Computed values

Compound  Space group  System  Functional  Remark  Result  lab value
trigonal Ti5CrSe6  #162  -  MACE-MPA-0 (machine-learned potential)  -  θ_D^el 384.7 K  -
hexagonal Ca2NI  #194  pressurized to 0.5 GPa  HSE06 hybrid DFT  -  calculated E_gap 3.43 eV  -
famatinite InGa3As4  -  -  evGW0@r2SCAN  -  calculated E_gap 1.13 eV  In0.25Ga0.75As (alloy, F-43m): band gap = 1.18 eV (film, strained on GaAs, optical measurement)
cubic LaAgSn  #216  -  HSE06 hybrid DFT  doubtful: it includes the strain energy of another functional's geometry  E_f -0.68 eV per atom  -
Rb2ZnGeSe4  I-42m  -1% biaxial strain in the (100) plane  DFT (PBEsol)  -  static dielectric constant κ 8.9  -
tetragonal KTl2TaSe4  #121  -  DD-r2SCANH  -  calculated E_gap 3.45 eV  -
trigonal Ta2WMoP4  #156  -  DFT-LDA  -  N(E) within ~0.2 eV of E_F 0.431 states/eV per atom  -
orthorhombic Ir2RhAl3  #65  +1% (001) biaxial strain  MACE-MPA-0 (machine-learned potential)  without LO-TO splitting  highest Γ-point phonon frequency 321 cm^-1  -
K2HfCl4Br2  I4/m  -  PET-OMAD-S (machine-learned potential)  -  lowest zone-centre optic mode frequency (negative when imaginary) 29.29 cm^-1  -
tetragonal BaCaSe2  #123  -  PET-OMAD-S (machine-learned potential)  -  mean atomic volume 31.0 Å³ per atom  -
cubic Cd4S3O  #215  -  PET-OMat-S (machine-learned potential)  -  Voigt–Reuss–Hill shear modulus 17.10 GPa; isotropic Young's modulus in the Voigt–Reuss–Hill (VRH) scheme 46.85 GPa; frequency of the highest optical mode at Γ in the computed cell 343.1 cm^-1; enthalpy of mixing ΔH_mix from the F-43m end members CdS and CdO 41.02 meV atom⁻¹; ν (Hill average) 0.369; longitudinal sound velocity v_l (polycrystalline) 4.088 km/s  -
rhombohedral Sn4SSeTe2  #166  lattice parameters set to Pb4SSeTe2 values  r2SCAN meta-GGA  without LO-TO splitting  highest Γ-point phonon frequency 170 cm^-1  -
wurtzite AlSb  -  ε_biax = -2.25% in the (0001) plane, all other strains zero  r2SCAN meta-GGA  -  average nearest-neighbor distance ⟨d_NN⟩ 2.631 Å; distance from aluminum to the closest atom in its first coordination shell 2.631 Å; maximum distance from Al to its first-shell neighbors 2.659 Å  -
Cs2HfF6  P-3m1  -  revPBE0+SOC  -  mean atomic volume 22.1 Å³ per atom  volume = 19.65 Å³/atom (diffraction)
rhombohedral SnZrBr6  #148  -  AM05  -  bulk modulus B_0 11 GPa  -
tetragonal WRh2Al  #123  -  DFT (PBEsol)  -  ρ_0λ along c 14.71 10⁻¹⁶ Ω m²; ν (Hill average) 0.261; longitudinal sound velocity v_l (polycrystalline) 6.055 km/s; polycrystalline transverse sound velocity 3.442 km/s; θ_D^el 475.4 K  -
cubic FePdNi4  #216  -  r2SCAN meta-GGA  doubtful  total magnetic moment per atom 1.00 Bohr magnetons per atom  -
rhombohedral SnSc2Se4  #166  -  HSE12  -  calculated E_gap 1.43 eV  -
MgSc2In  Cmcm  -  DFT (PBEsol)  -  N(E) within ~0.2 eV of E_F 0.793 states/eV per atom; Voigt–Reuss–Hill shear modulus 35.86 GPa; isotropic Young's modulus in the Voigt–Reuss–Hill (VRH) scheme 90.77 GPa; ν (Hill average) 0.266; longitudinal sound velocity v_l (polycrystalline) 5.072 km/s; polycrystalline transverse sound velocity 2.864 km/s  -
tetragonal MgCd2Sn  #123  -  DFT (PBEsol)  -  bulk modulus B_0 54 GPa  -
tetragonal WIr4Al3  #123  -  r2SCAN meta-GGA  -  theoretical density 15.61 g/cm3; average nearest-neighbor distance ⟨d_NN⟩ 2.595 Å; length of lattice vector a 2.902 Å; lattice constant c 13.05 Å; average of the 12 shortest interatomic distances from the Ir site 2.717 Å  -
cubic Mg2Y  #227  -  HSE06 hybrid DFT  doubtful: it includes the strain energy of another functional's geometry  E_f -0.12 eV per atom  Mg2Y (P63/mmc): formation enthalpy = -36.01 kJ/mol (calorimetry)
rhombohedral Al4C3  -  -2.4% uniaxial deformation along [11-20]  HSE06 hybrid DFT  -  calculated E_gap 1.96 eV  unstrained Al4C3 (R-3m): band gap = 3.0 eV (approximate value)
YAu3B2  P6/mmm  -  PET-OMat-S (machine-learned potential)  -  Voigt–Reuss–Hill shear modulus 52.54 GPa; isotropic Young's modulus in the Voigt–Reuss–Hill (VRH) scheme 141.2 GPa; C11 210.3 GPa; C12 127.8 GPa; C13 104.3 GPa; C33 269.1 GPa  -